DFT results

When Sn4C9Si3 (P3m1) (pressure: 2 GPa) is calculated with rev-vdW-DF2, the density of electronic states g(E) within roughly 0.4 eV on either side of the Fermi level is 0.163 states/eV per atom.
When BiF3 (Pnma) (+2% biaxial strain in the (001) plane, other dimensions held) is calculated with DFT (PBEsol), the strain energy E_s is 4.656 meV per atom and the average in-plane stress (tensile positive) is 3.216 GPa.
We ran BLYP on Cr4AlS8 (F-43m) and found that its magnetic moment per atom is 0.08 μB per atom.
We ran DFT (PBEsol) on MAX-phase AlTi2N ((10-10) biaxial strain, ε = +0.5%) and found that its lattice parameter c is 13.60 Å, its density is 4.377 g/cm3, its avg. NN distance r_NN is 2.252 Å, its shortest N–neighbor distance in the first coordination shell is 2.061 Å, its first-shell N bond distance (max.) is 2.067 Å and its out-of-plane strain ε_⊥ for the (10-10) orientation is -0.250 %. As measured, unstrained AlTi2N (MAX phase, P63/mmc) has a = 2.98, c = 13.61 Å. As measured, unstrained AlTi2N (hexagonal H phase, P63/mmc) has a density of 4.3 g/cm³ (calculated from lattice parameters).
When SrPd2As2 (I4/mmm) is calculated with revPBE, the formation energy per atom is -0.78 eV per atom.
We ran DFT (LDA) on Co2B (I4/mcm) and found that its cell volume per atom is 8.2 A^3/atom. In the lab, it shows a volume of 8.85 Å³/atom (diffraction).
We ran DFT (PBEsol) on GaBa3PO7 (P63mc) and found that its harmonic mean of the directional hole effective masses is 1.584 m0.
We ran MACE-MPA-0+D3(BJ) (machine-learned potential) on lithium bismuth hafnium oxide (LiBiHf2O6) (C2/m) and found that its formation energy per atom is -2.75 eV per atom.
We ran PET-OMat-S (machine-learned potential) on Ge5Si (P3m1) (pressure: 1.5 GPa) (remark: without LO-TO splitting) and found that its highest Γ-point phonon frequency is 388 cm^-1.
We ran MACE-MPA-0 (machine-learned potential) on HfZr3S8 (P-4m2) and found that its frequency of the lowest Γ-point optical mode (negative values denote imaginary frequencies) is -35.84 cm^-1.
When sodium hexafluoroarsenate (R-3) is calculated with DFT (r2SCAN), the density is 3.602 g/cm3, the avg. NN distance r_NN is 1.856 Å, the lattice parameter a is 7.155 Å, the lattice parameter c is 6.610 Å and the Na-site bond length averaged over the 12 nearest neighbours is 2.718 Å.
We ran PBE+D3(BJ) on hafnium tetrachloride (P2/c) (remark: without LO-TO splitting) and found that its highest Γ-point phonon frequency is 385 cm^-1.
When a free-standing 2D crystal of ZnMgPI (uniaxial strain of +3% in the sheet plane, transverse to the shortest primitive vector) is calculated with HSE06@PBE, the calculated energy gap is 1.73 eV.
We ran optB86b-vdW on Sr2SbPO6 (Fm-3m) and found that its calculated energy gap is 2.01 eV.
When 2H-WSSe ((0001) biaxial strain, ε = -1%) is calculated with PBE+D3(BJ), the lattice parameter a is 3.183 Å, the lattice parameter c is 12.48 Å, the density is 8.942 g/cm3, the avg. NN distance r_NN is 2.445 Å, the shortest S–neighbor distance in the first coordination shell is 2.405 Å and the first-shell S bond distance (max.) is 2.405 Å.
When MgZnO2 (P3m1) is calculated with DFT (r2SCAN), the calculated energy gap is 2.21 eV. In experiments on Mg0.5Zn0.5O (alloy), the band gap is 4.5 eV (film, metastable solid solution).
When potassium rhodium chromium fluoride (K6RhCrF12) (R-3m) is calculated with DFT (LDA), the maximum local spin moment is 2.691 Bohr magnetons.
We ran DFT (LDA) on a free-standing 2D crystal of ordered Hf0.5Zr0.5S2 and found that its calculated energy gap is 0.99 eV.
We ran DFT (LDA) on ordered GaP0.5As0.5 (P-4m2) and found that its K_0 is 82 GPa.
We ran DFT (PBEsol) on bismuth antimonide (Bi3Sb) (Pm) and found that its lattice parameter a is 4.648 Å, its b-axis length is 4.468 Å, its lattice parameter c is 6.461 Å, its density is 9.278 g/cm3, its avg. NN distance r_NN is 3.014 Å and its lattice parameter β (conventional cell) is 93.06 deg.
We ran rev-vdW-DF2 on Bi2SnSb2Te7 (P3m1) ((0001) biaxial strain, ε = +2.4%) and found that its lattice parameter a is 4.500 Å, its lattice parameter c is 23.33 Å, its density is 6.793 g/cm3, its avg. NN distance r_NN is 3.122 Å, its shortest Bi–neighbor distance in the first coordination shell is 3.105 Å and its first-shell Bi bond distance (max.) is 3.289 Å.
We ran DFT (r2SCAN) on TaSiCSn (Pmm2) and found that its mean Fermi velocity ⟨v_F⟩ is 4.025 10⁵ m/s.
We ran DFT (PBE) on ordered AlAs0.75Sb0.25 (Pmm2) and found that its electron band mass is 0.16 m0.
When tungsten molybdenum nitride (WMo5N6) (C2/m) (+2% uniaxial deformation along [010]) is calculated with PET-OMAD-S (machine-learned potential), the strain energy E_s is 4.192 meV per atom and the uniaxial stress (tension positive) is 6.865 GPa.
We ran PET-MAD-S 1.6 (machine-learned potential) on AlGaNAs (P3m1) ((0001) biaxial strain, ε = +1.6%) and found that its strain energy E_s is 4.715 meV per atom and its average in-plane stress (tensile positive) is 2.881 GPa.
We ran WC on tetragonal lithium indium oxide and found that its harmonic mean of the directional hole effective masses is 1.014 m0.
When ScAlO3 (C2/m) (-0.75% uniaxial strain along [100]) is calculated with rigid-ion Morse (force field), the cell volume per atom is 10.9 A^3/atom. When unstrained ScAlO3 (Pnma) is measured, the volume is 9.30 Å³/atom (283 K, diffraction).
We ran DFT (r2SCAN) on Ge2ZrSiO6 (Amm2) and found that its electron band mass is 0.48 m0.
We ran HSE06@PBE on MgSn5O6 (P4mm) (+2.4% biaxial strain in the (001) plane, other dimensions held) and found that its calculated minimum direct energy gap is 2.221 eV.
We ran DFT (PBEsol) on lead lanthanum tin oxide (PbLa2SnO6) (R3) (remark: doubtful: it includes the strain energy of another functional's geometry) and found that its formation energy per atom is -2.42 eV per atom.
We ran SevenNet-0 (machine-learned potential) on niobium titanium oxide (Nb2TiO6) (P-3m1) (remark: without LO-TO splitting) and found that its highest Γ-point phonon frequency is 427 cm^-1.
We ran HSE06@PBE on magnesium cadmium mercury telluride (MgCdHgTe3) (P3m1) and found that its calculated energy gap is 1.09 eV.